crystal, symmetry, theory, remark, result, observed
orthorhombic O20 P5 Rb3 Ti3, "Pca21, No. 29", rVV10, -, ΔH_f -2.64 eV/atom, -
marcasite-type iron diselenide, -, revPBE, -, ΔH_f -0.25 eV/atom, formation enthalpy -108.7 kJ/mol (298 K)
defect chalcopyrite zinc gallium selenide, -, optB88-vdW, -, lattice constant a 5.589 Å; c 11.027 Å, "a = 5.496, c = 10.99 Å (defect chalcopyrite, 298 K, structure assignment uncertain)"
tetragonal Au1 La1 Sb2, "P4/nmm, No. 129", HSE, -, volume 26.1 Å³ per atom, volume 25.66 Å³/atom (diffraction)
EuTiO3, Pm-3m, BLYP, -, elastic tensor component C33 299 GPa; elastic tensor component C44 91.2 GPa; elastic tensor component C66 91.2 GPa, "C44 116.3 GPa (cubic perovskite, single crystal, 288 K, resonant ultrasound spectroscopy)"
hexagonal vanadium diboride, -, vdW-DF3-opt2, -, lattice constant a 2.986 Å; c 3.014 Å, a = 2.998 Å
Heusler Ni2TiIn, -, r²SCAN+rVV10, -, net magnetization 0.00 μB per atom, -
monoclinic Ge1 In2 Na2 Se6, "Cc, No. 9", GGA-PBEsol, -, computed band-gap energy 1.35 eV, band gap 2.47 eV (monoclinic)
fcc iridium, -, HSE06+D3, -, elastic tensor component C33 741 GPa; elastic tensor component C44 344 GPa; elastic tensor component C66 344 GPa, "C44 256 GPa (single crystal, 300 K)"
α-sodium tetraborate, -, HSE06+D3, -, computed band-gap energy 6.49 eV, -
orthorhombic chromium monoboride, -, GGA-PBEsol, -, lattice constant a 2.895 Å; lattice parameter b 7.775 Å, "a = 2.969, b = 7.858, c = 2.932 Å (diffraction, on the paper's own axes)"
BaNd2Ti3O10, P21/m, B3LYP, it relaxed far from the starting structure, ΔH_f -3.54 eV/atom, -